Simulation summary

LDA run on orthorhombic AuGaSc (space group Pnma) (remark: doubtful: it includes the strain energy of another functional's geometry) finished: E_f = -0.78 eV per atom
SevenNet-l3i5 (machine-learned potential) run on tetragonal Ag2BaGeS4 (space group I-42m) finished: E_f = -0.79 eV per atom
r²SCAN+rVV10 run on RhGaSe3 (space group P21/m) (remark: doubtful: it includes the strain energy of another functional's geometry) finished: E_f = -0.54 eV per atom
r²SCAN run on Ba3In2Bi2Sb2 (space group Cm) finished: E_f = -0.87 eV per atom
PET-OMat-S (machine-learned potential) run on tetragonal Al3PtRu2 (space group P4/mmm) finished: E_f = -0.82 eV per atom
r²SCAN run on trigonal O8Sb2SrZn2 (space group P-3) finished: E_f = -1.76 eV per atom
r²SCAN run on Pt3AuZn2 (space group P4/mmm) finished: E_f = -0.42 eV per atom
r²SCAN+D4 run on HZn2BO4 (space group P21) (remark: doubtful: it includes the strain energy of another functional's geometry) finished: E_f = -1.85 eV per atom [experimental value: formation enthalpy = -3030 kJ/mol for Zn4B2H2O8 (powder, solution calorimetry in hydrochloric acid)]